Rb$_2$SnH$_5$F [I4mm, tetragonal], uniaxial [100] strain of +2.25% / TASK / strong-absorption onset (α = 10 μm⁻¹) 6.620 eV / reflectance at 589 nm 4.601 % / index of refraction n for 589 nm light 1.546 / 589 nm extinction coefficient 0.000 / index of refraction n for 193 nm light 1.935 / 193 nm extinction coefficient 0.061
cesium yttrium mercury selenide (CsYHgSe$_3$) [Cmcm, orthorhombic], uniaxial [010] strain of -0.75% / GW (G₀W₀@HSE06) / theoretical minimum vertical band gap 2.818 eV; vs lab value: unstrained CsYHgSe3 (Cmcm): band gap = 2.54 eV (single crystal, (001) face, single-crystal optical absorption)
CdCu$_7$S$_5$Se$_3$ [P3m1, trigonal] / DFT (PBEsol) / V/N 18.7 Å³/atom
TiSn$_3$SSe$_7$ [P3m1, trigonal] / r2SCAN+D3(BJ) / theoretical minimum vertical band gap 0.482 eV
barium iron tantalum oxide (Ba$_3$FeTa$_2$O$_9$) [P$\bar{3}$m1, trigonal], under biaxial strain of +3% in the (0001) plane / hybrid DFT (HSE06) / theoretical energy band gap 2.33 eV
L12 TaCo3 [Pm-3m], +3% uniaxial strain along [111], other dimensions held / PET-OMAD-S (machine-learned potential) / E(ε) − E(0) 15.97 meV per atom / tension-positive uniaxial stress 13.71 GPa
gamma-MoC [P$\bar{6}$m2, hexagonal] / vdW-DF-cx / heat of formation -0.24 eV/atom; vs lab value: formation enthalpy = -8.4 kJ/mol (simple hexagonal, 298 K)
Al$_3$CdBi intermetallic [P2$_1$/m, monoclinic] / DFT (PBEsol) (remark: without LO-TO splitting) / highest Γ-point phonon frequency 255 cm^-1